DFT results

DFT-HSE06 predicts that the (110) surface of Ta5Pt (C2/m) (6.3 Å film) has a calculated band gap E_g of 0.0 eV. DFT-r2SCAN gives a (11-20)-oriented KBaSb surface (#194) (8.9 Å film) a calculated band gap E_g of 0.5 eV. DFT-r2SCAN gives Ag2SnSe2Te (Cmc21) a calculated band gap E_g of 0.3 eV. r²SCAN+rVV10 gives TiZrTaSe6 (R3) a calculated band gap E_g of 0.0 eV. DFT-HSE06 gives Sc3HfCu2 (#99) a calculated band gap E_g of 0.0 eV. When bulk LaI3 (Cmcm) is measured, the band gap is 3.3 eV. HISS gives a sheet of LaI3 (Cmcm) (3 layers) a calculated band gap E_g of 3.1 eV. HSE12s gives the (100) surface of BaPtIn3 (P4/nmm) (9.6 Å film) a calculated band gap E_g of 0.0 eV. DFT-HSE06 predicts that Cs4Na2Li2Te3Se (#42) has a calculated band gap E_g of 3.1 eV. WC predicts that Co3RhAs4P4 (#1) has a calculated band gap E_g of 0.4 eV. DFT-r2SCAN gives Y4Hf2As3P3 (#8) a calculated band gap E_g of 0.0 eV. DFT-HSE06 gives a (101)-oriented Hf4InSn surface (#124) (4.3 Å film) a calculated band gap E_g of 0.0 eV. DFT-HSE06 predicts that the (110) surface of RbKMnF6 (F-43m) (8.8 Å film) has a calculated band gap E_g of 5.6 eV. rev-vdW-DF2 gives a (11-20)-oriented Hf6CN2 surface (#162) (5.6 Å film) a calculated band gap E_g of 0.0 eV. DFT-r2SCAN predicts that a (010)-oriented Cu2GeO3 surface (#9) (15.9 Å film) (remark: doubtful: the gap is so narrow that the bands may be crossed or inverted) has a calculated band gap E_g of 0.1 eV. DFT-PBEsol predicts that LaCrCl6 (#225) has a calculated band gap E_g of 1.3 eV. DFT-HSE06 gives a (010)-oriented ordered Ga0.5Al0.5N surface (#33) (6.3 Å film) a calculated band gap E_g of 3.5 eV. HISS gives HgZn4S3Se2 (Imm2) a calculated band gap E_g of 2.4 eV. HISS+SOC gives the (110) surface of Y2Nb2C3 (C2/m) (9.7 Å film) a calculated band gap E_g of 0.0 eV. HSE12s gives a (010)-oriented Nb3WMo6 surface (#11) (4.5 Å film) a calculated band gap E_g of 0.0 eV. DFT-r2SCAN predicts that Na5LiBi2O8 (#65) has a calculated band gap E_g of 1.3 eV. DFT-HSE06 gives a (110)-oriented RuIr4 surface (#87) (17.1 Å film) a calculated band gap E_g of 0.0 eV. DFT-PBEsol gives K2TlCl3 (#71) a calculated band gap E_g of 3.8 eV. DFT-HSE06 gives a (100)-oriented Ag7Cu2 surface (#2) (19.2 Å film) a calculated band gap E_g of 0.0 eV. DFT-HSE06 gives Hf2SiGeO8 (I-4m2) a calculated band gap E_g of 7.0 eV.